Computed values

Calculations on Ir1 Pt10 Rh1 in I4/mmm (-1.5% equibiaxial strain in (001)) with DFT (r2SCAN) yield a lowest Γ-point phonon frequency excluding acoustic modes (imaginary reported as negative) of 44.40 cm⁻¹.
With DFT-PBEsol, we obtain for C54 TiSi2 in Fddd (+2.4% uniaxial strain along [001]) a computed bandgap energy of 0.00 eV. When unstrained TiSi2 (Fddd) is measured, the band gap is 0 eV (a metal, no gap).
Calculations on AlB2-type YB$_{2}$ with WC yield a formation enthalpy of -0.63 eV per atom.
Calculations on Au3NbS3Te in R3m with hybrid DFT (HSE06) yield a maximum zone-centre vibrational frequency of the computational cell of 393.5 cm⁻¹.
Calculations on AgAlS2 in P3m1 with DFT-PBEsol yield an a-axis length of 3.495 Å, a unit-cell edge length c of 6.753 Å, a density ρ of 4.625 g/cm3, an avg. NN distance r$_{NN}$ of 2.397 Å, a minimum first-shell distance around Ag of 2.389 Å and a longest Ag–X distance (X = first-shell neighbor) of 2.647 Å. In experiments on it, a = 3.5, c = 6.84 Å (diffraction). In experiments on AgAlS2 (chalcopyrite, I-42d), the density is 3.94 g/cm³.
Calculations on Ca1 In3 in Pm$\bar{3}$m with mTASK yield a computed bandgap energy of 0.00 eV.
Calculations on Ca1 La1 Ru2 Sn2 in P4mm (under biaxial strain of +4.5% in the (001) plane, other dimensions fixed) with hybrid DFT (HSE06) (remark: without LO-TO splitting) yield a top zone-centre optical mode of 187 cm⁻¹.
With r2SCAN+D3(BJ)-ATM, we obtain for Na2 S3 Si1 in Cmc2$_{1}$ an ε$_{s}$ of 6.2.
With DFT (LDA), we obtain for Pb5 Sn1 Te6 in C2/m a computed E$_{g}$ (direct) of 0.455 eV.
With GFN1-xTB (tight binding), we obtain for SiGe7 in P-4m2 (-3% uniaxial strain along [110], other dimensions held) (remark: without LO-TO splitting) a top zone-centre optical mode of 333 cm⁻¹.
Calculations on Al3 Nb2 Pt1 in P6$_{3}$/mmc with DFT (r2SCAN) yield a ρ(300 K) of 17.2 uOhm cm.
With DFT (r2SCAN), we obtain for Bi2 Cs1 F7 in Cmmm (+0.75% axial strain in the [001] direction) a computed bandgap energy of 4.15 eV.
Calculations on Ta1 Ti2 W3 in P3m1 with EAM (force field) yield a compression modulus of 184 GPa.
With HISS, we obtain for monoclinic wolframite ScNbO$_{4}$ (-1% axial strain in the [001] direction) an atomic volume of 11.4 A^3/atom.
With DFT (LDA), we obtain for 1T-VTe2 in P-3m1 (-3% biaxial strain in the (0001) plane) a density of states within about 0.2 eV of the Fermi energy of 0.870 states/eV per atom, a mean Fermi velocity ⟨v$_{F}$⟩ of 2.864 10⁵ m/s, a spin polarisation in the vicinity of the Fermi level of -2.09 % and a maximum local spin moment of 0.345 μB.
Calculations on BaCaIr2Ge6 in Amm2 (at 6 GPa) with r2SCAN+SOC yield an atomic volume of 19.3 A^3/atom.